Calculated properties

Experiment gives MnNb2O6 (Pbcn) a = 14.424, b = 5.761, c = 5.084 Å (diffraction, on the paper's own axes). PBE+D3 predicts that MnNb2O6 (space group Pbcn) (remark: D3 may have made this false) has a lattice constant a of 14.379 Å, a lattice constant b of 5.779 Å and a lattice constant c of 5.076 Å.
As measured, USi3 (Pm-3m) has a volume of 16.44 Å³/atom (diffraction). MACE-MPA-0 (a learned potential that was trained on PBE), at its own relaxed structure and not DFT's gives cubic USi3 (space group Pm-3m) a volume of 16.3 Å³ per atom.
r²SCAN0 gives Y5Pb3 (space group P63/mcm) a net magnetic moment of 0.00 μB per atom.
LAK gives A15 Ti3Ir a net magnetic moment of 0.10 μB per atom.
Experimentally, ZnGa2O4 (Fd-3m) has a bulk modulus of 233 GPa (spinel). PET-OMAD, Reuss's bound at 300 K, on a structure that the potential relaxed and DFT didn't predicts that cubic spinel ZnGa2O4 has a bulk modulus of 172 GPa.
In experiments on YVO4 (I41/amd), the highest zone-centre phonon is 891.1 cm⁻¹ (Raman). PET-OMat, harmonic, on a structure that the potential relaxed and DFT didn't predicts that zircon-type YVO4 (remark: without LO-TO splitting) has a highest zone-center phonon frequency of 866 cm⁻¹.
In experiments on CuWO4 (P-1), the bulk modulus is 139 GPa. HSE06+D3 predicts that triclinic CuWO4 has a bulk modulus of 130 GPa.
In the lab, LaTe3 (Cmcm) shows a = 4.392, b = 26.245, c = 4.417 Å (powder XRD, on the paper's own axes). RPBE predicts that orthorhombic LaTe3 (space group Cmcm) (remark: it relaxed far from the starting structure) has a lattice constant a of 4.478 Å, a lattice constant b of 31.306 Å and a lattice constant c of 4.471 Å.
In the lab, Fe (Im-3m) shows a = 2.87 Å (298 K). r²SCANh predicts that bcc Fe (space group Im-3m) has a lattice constant a of 2.889 Å.
r²SCAN+rVV10 gives Ag2In2GeSe6 (space group Cc) a cohesive energy of 3.35 eV per atom.
SCAN predicts that tetragonal ZrAu2 (space group I4/mmm) has a formation energy of -0.82 eV per atom.
DFT-PBEsol predicts that tetragonal SrAuSi3 (space group I4mm) has a formation energy of -0.45 eV per atom.
In experiments on Fe2TiO4 (spinel, Fd-3m), the formation enthalpy is -1501.2 kJ/mol (298 K). BLYP gives orthorhombic Fe2TiO4 (space group Imma) a formation energy of -1.97 eV per atom.
Experiment gives La10OSe14 (I41/acd) a volume of 26.70 Å³/atom (293 K, diffraction). PBE+D3 gives tetragonal La10OSe14 (space group I41/acd) a volume of 26.1 Å³ per atom.
vdW-DF3-opt2 gives monoclinic Zn2P2S6 (space group C2/m) a volume of 19.7 Å³ per atom.
rev-vdW-DF2 predicts that Cd12Ge17B8O58 (space group P-4) has a computed least direct gap of 2.11 eV.
vdW-DF2 predicts that CoP (space group Pnma) has a net magnetic moment of 0.14 μB per atom.
When GdAl2 (Fd-3m) is measured, the bulk modulus is 78 GPa. PBEsol, Reuss's bound at 300 K, on the crystal relaxed again in that predicts that GdAl2 (space group Fd-3m) has a bulk modulus of 77 GPa.
DFT-r2SCAN gives rhombohedral LiNO3 (space group R-3c) a volume of 9.5 Å³ per atom.
Experiment gives Co (P63/mmc) a = 2.506, c = 4.069 Å (hcp). DFT-r2SCAN predicts that hcp Co has a lattice constant a of 2.471 Å and a lattice constant c of 4.018 Å.
Measurements on DyFeO3 (Pnma) find a static permittivity of 24.2 (along b, 2 K, LCR meter at 27 kHz). PBE+D3 gives orthorhombic DyFeO3 (space group Pnma) a static dielectric constant of 49.6.
Experiment gives VOCl (Pmmn) a band gap of 2.1 eV. PBE0 predicts that orthorhombic VOCl (space group Pmmn) has a computed band gap of 3.83 eV.
optB86b-vdW gives orthorhombic CaZrO3 (space group Pnma) an elastic constant C33 of 257 GPa, an elastic constant C44 of 80.7 GPa and an elastic constant C66 of 92.3 GPa.
r²SCAN+D3 gives sphalerite-type CuF a lattice constant a of 4.757 Å.
When CsErZnTe3 (Cmcm) is measured, the volume is 35.01 Å³/atom (153 K, diffraction). DFT (LDA) gives orthorhombic CsErZnTe3 (space group Cmcm) a volume of 32.8 Å³ per atom.
DFT-r2SCAN predicts that tetragonal U3Si has a net magnetic moment of 0.43 μB per atom.
Measurements on HgIn2Se4 (I-4) find a = 5.77 Å (tetragonal). r²SCAN+D3 predicts that defect chalcopyrite HgIn2Se4 has a lattice constant a of 5.886 Å and a lattice constant c of 11.581 Å.
B3LYP gives BIBO (BiB3O6) (remark: it relaxed far from the starting structure) an isotropic shear modulus of 27.1 GPa, an isotropic Young's modulus of 69.4 GPa, an isotropic Poisson's ratio of 0.278, an elastic constant C11 of 169 GPa, an elastic constant C12 of 71.2 GPa and an elastic constant C13 of 60.9 GPa.
As measured, YAg2 (I4/mmm) has a = 3.701, c = 9.201 Å (MoSi2 type). DFT-HSE06 gives tetragonal YAg2 (space group I4/mmm) a lattice constant c of 9.294 Å.
When Cu3NbSe4 (P-43m) is measured, the smallest direct gap is 2.45 eV (powder, optical absorption). vdW-DF-cx gives sulvanite Cu3NbSe4 (space group P-43m) a computed least direct gap of 1.76 eV.
r²SCANh predicts that monoclinic Na2Zn3(SeO3)4 (space group C2/c) has a formation energy of -1.31 eV per atom.
When Ba3Ta2Se9 (P21/c) is measured, the volume is 28.37 Å³/atom (273 K, diffraction). rVV10 gives monoclinic Ba3Ta2Se9 (space group P21/c) a volume of 29.4 Å³ per atom.